Calculated properties

LuCu₄ (I4/m, no. 87)
functional: HSE03
V/N: 15 Å^3/atom

WSBr4 (P-1)
functional: rev-vdW-DF2
photon energy at which the absorption coefficient reaches 10 μm⁻¹: 1.406 eV
reflectivity at 589 nm: 28.66 %
refractive index n (λ = 589 nm): 2.911
extinction coefficient k at 589 nm: 1.013
refractive index n (λ = 193 nm): 1.834
extinction coefficient k at 193 nm: 1.236

CdZn4Se2Te3 (C2/m), at 1.5 GPa
functional: r2SCAN meta-GGA
length of lattice vector a: 13.32 Å
unit-cell edge length b: 3.879 Å
lattice parameter c: 9.879 Å
ρ_calc: 6.758 g/cm³
avg. NN distance rNN: 2.651 Å

Ag5SnSb (P4/mmm), on the lattice of Pt5SnSb
functional: optPBE-vdW
density of states within about 0.2 eV of the Fermi energy: 0.311 states/eV per atom

CoPt₃ (C2/m, no. 12), parallel spin configuration
functional: SOGGA11
V/N: 14 Å^3/atom
observed: CoPt3 (Pm-3m): volume 14.06 Å³/atom (diffraction)

rock-salt cupric oxide
functional: DFT (PBEsol)
c44: 49.10 GPa
ν_VRH: 0.407
longitudinal wave speed cL in a polycrystal: 6.019 km/s
vt (polycrystal): 2.378 km/s
θD from elastic constants: 384.1 K
observed: CuO (C2/c): Poisson's ratio 0.31 (polycrystal, measured elastic data extrapolated to full density), Debye temperature 390 K (calorimetric, low-temperature heat capacity)

V4WC4N (R-3m)
functional: HSE06 hybrid DFT
V/N: 9 Å^3/atom

L12 TiNi₃
functional: DFT-LDA
enthalpy of formation: -0.5 eV/atom
observed: TiNi3 (P63/mmc): formation enthalpy -138.8 kJ/mol (298 K)

yttrium fluoroselenide (P6₃/mmc, no. 194)
functional: r2SCAN meta-GGA
V/N: 21 Å^3/atom
observed: YSeF (Pnma): volume 21.28 Å³/atom (diffraction)

Pt₂Ag₃ (I4/mmm, no. 139)
functional: EAM (force field)
GH: 47.33 GPa
Young's modulus (Voigt–Reuss–Hill average): 128.4 GPa
c11: 273.4 GPa
c12: 103.2 GPa
c13: 125.1 GPa
c33: 150.2 GPa

CsLuCdS₃ (Cmcm, no. 63)
functional: DFT (PBEsol)
enthalpy of formation: -1.4 eV/atom

C₁₀H₆O₆ (C2/c, no. 15), 1.5 GPa
functional: SOGGA11
electron effective mass: 3.44 mₑ